First-principles data

Task: estimate the GGA-PBE result for W2SeTe3 (space group P3m1, trigonal) ((0001) biaxial strain, ε = -1.6%).
Answer: calculated smallest direct gap 1.092 eV

Task: estimate the PET-OMAD-S (machine-learned potential) result for Lu2In3Al3 (space group Pmm2).
Answer: lowest optical phonon at the zone centre (negative if imaginary) 66.51 cm⁻¹

Task: estimate the optB88-vdW result for rock-salt CdTe (space group Fm-3m, cubic).
Answer: density of states within about 0.2 eV of the Fermi level 0.462 states/eV per atom and mean Fermi velocity 5.400 10⁵ m/s

Task: estimate the GGA-PBE result for In2GaP3 (space group P3m1, trigonal) ((0001) biaxial strain, ε = -1%).
Answer: energy relative to the unstrained cell 2.354 meV/atom and mean in-plane stress, positive in tension -1.413 GPa

Task: estimate the r²SCAN result for a 2D sheet of TiSnTaSe6.
Answer: density of states within about 0.2 eV of the Fermi level 0.203 states/eV per atom

Q: What does PBE+D3(BJ) give for W3MoSe8 (space group Imm2) (-4.5% biaxial strain in the (010) plane)?
A: The volume is 18 Å³ per atom.

Q: What does GGA-PBE give for HfZrTi2N4 (space group Pmmm)?
A: The volume is 11 Å³ per atom.

Task: estimate the GGA-PBEsol result for CsRbClI (space group P4mm, tetragonal).
Answer: formation energy -1.8 eV per atom

Task: estimate the rigid-ion Morse (force field) result for Mg5Zn2O7 (space group R-3m, rhombohedral) (+1.5% uniaxial strain parallel to [11-20]).
Answer: volume 9 Å³ per atom

Task: estimate the GGA-PBE result for HfZr3O8 (space group Amm2, orthorhombic) ((010) biaxial strain, ε = +1%).
Answer: electron effective mass 0.83 electron masses

Q: What does GGA-PBEsol give for Heusler Cu2NiSn?
A: The volume is 13 Å³ per atom.
Measurements on it find a volume of 13.26 Å³/atom (diffraction).

Q: What does PET-OMat-S (machine-learned potential) give for CdAg (space group P-6m2, hexagonal)?
A: The formation energy is -0.1 eV per atom.
In experiments on CdAg (Pm-3m), the formation enthalpy is -18 kJ/mol.